At the HSE06 level, scheelite-type PbWO4 in I41/a shows a calculated electronic band gap of 4.42 eV. In experiments on PbWO4 (I41/a), the band gap is 4.7 eV (thermoluminescence and photocurrent). According to G0W0 with spin-orbit coupling, LiI in I4/mmm has a calculated electronic band gap of 5.40 eV. Experiment gives LiI (NaCl structure, Fm-3m) a band gap of 6.1 eV. At the DD-RSH-CAM with spin-orbit coupling level, TaO2Br in P6/mmm shows a calculated electronic band gap of 4.68 eV. At the HSE06 with spin-orbit coupling level, InTeSe in P21/c shows a calculated electronic band gap of 1.33 eV. At the G0W0 with spin-orbit coupling level, chalcopyrite ZnGeSb2 shows a calculated electronic band gap of 0.28 eV. At the an optimally tuned hybrid with spin-orbit coupling level, CdGeTe2 in P3m1 shows a calculated electronic band gap of 1.35 eV. At the HSE06 level, SnPtO4 in Cmmm shows a calculated electronic band gap of 1.44 eV. At the r2SCAN+U level, CuPd4O5 in C2/c shows a calculated electronic band gap of 0.22 eV.